compound; symmetry; system; experiment; method; remark; result
orthorhombic Ba₃As₂; Pnma, #62; -; -; r2SCAN+rVV10; -; calculated minimum direct band gap 0.77 eV
tetragonal Mg₈Sn; I4/mmm, #139; -; -; r2SCAN; -; "shear modulus of elasticity 22 GPa; E-modulus 56 GPa"
monoclinic Ho₆P₅; C2/m, #12; -; -; r2SCAN+rVV10; -; average volume per atom 23.6 Å3/atom
YNiSn; Pnma; -; -; r2SCAN+rVV10; -; "shear modulus of elasticity 50 GPa; E-modulus 128 GPa"
orthorhombic Zr₃CuS; Cmcm, #63; (130) surface plane; -; r2SCAN; -; E_surf 1.27 J/m²
ScCuGa5; P4/mmm; (102) surface; -; r2SCAN; -; E_surf 0.89 J/m²
orthorhombic SbAsTe₃; Pnma, #62; -; -; r2SCAN+D4; -; calculated band gap 0.48 eV
orthorhombic La₂Zn₂O₅; Pnma, #62; -; -; r2SCAN; -; "elongation of the Wulff shape 1.081; ECS flatness 1.16; Wulff area ratio A_{hkl}/A_total for the dominant form 42 %; average surface energy γ_avg of the Wulff particle 1.00 J/m²; formation energy of a 5-nanometer particle -2.607 eV atom⁻¹; degree of sphericity of the equilibrium crystal habit 0.91"
orthorhombic Bi₂MoO₆; Aea2, #41; Cd substituting for Bi (CdBi); -; the study of a defect (r2SCAN, against HSE06's band edges); -; defect formation energy E_f (EF at midgap, most favorable chemical potentials) 0.88 eV
Ca8ZrTi7O24; I4/m; -; -; HSE06; -; magnetization M 0.00 μB/atom
orthorhombic LaIr₅Si₂; Immm, #71; (121) surface plane; -; r2SCAN; -; E_vac − EF 4.55 eV
monoclinic Gd₂MoO₆; -; gap: HSE06, wavelength: 589, thickness: 500; -; r2SCAN+U with independent particles and HSE06's gap, at long wavelengths; -; "long-wavelength refractive index (IPA) 2.16; Δn(ω→0) in the IPA 0.092"
monoclinic Mg₂NbN₃; Cc, #9; (010) surface plane; -; r2SCAN; -; E_surf 2.50 J/m²
cubic CoAl₃₁; Pm3̄m, #221; -; -; r2SCAN; -; "ρ 2.96 g/cc; decomposition energy (negative if stable) 34 meV atom⁻¹; density of states at the Fermi energy 0.34 per eV per atom"
delafossite CuFeO2; R-3m; -; -; r2SCAN+U, with faces that a learned potential relaxed and DFT didn't; -; E_form of a 5 nm particle from MLFF-relaxed slabs not re-relaxed in DFT -1.170 eV atom⁻¹
orthorhombic VO; Pmmn, #59; double counting: following, kelvin: 600; -; r2SCAN+DMFT at 600 K; -; DMFT magnetic-ion character of the band-edge states (lesser of the two edge values, 0 if there is no gap or a broad band defines it) 92 %
1T-CrSe₂; -; -; CrSe2 (1H (trigonal prismatic) monolayer, P63/mmc): band gap = 0.75 eV (monolayer, film, nanostructure, scanning tunneling spectroscopy); vdW-DF-cx; -; calculated band gap 0.00 eV
orthorhombic ScInS₃; Cmc2₁, #36; -; -; DD-r2SCANH with spin-orbit coupling; -; minimum direct energy gap less the fundamental gap with the dielectric-dependent hybrid DD-r²SCANH 0.11 eV
AuSi; Imma; (112) surface; -; r2SCAN; perhaps lowered by a distortion; E_surf 0.28 J/m²
orthorhombic NdNiO₃; Pnma, #62; -; -; r2SCAN; -; enthalpy of formation -2.45 eV atom⁻¹
tetragonal NaLiO; P4/nmm, #129; (001) surface plane; -; r2SCAN; -; valence band maximum below the vacuum level 2.60 eV
tetragonal ScPt₅Si; P4/mmm, #123; -; -; r2SCAN; -; enthalpy of formation -1.02 eV atom⁻¹
rhombohedral In₇Te₁₀; R32, #155; -; -; the study of doping limits (r2SCAN+rVV10, against HSE06's band edges); -; n-type doping limit below the CBM 0.235 eV
tetragonal Hf₃SiO₈; I4̄2m, #121; -; -; HSE06; -; total (electronic + ionic) dielectric constant 19.5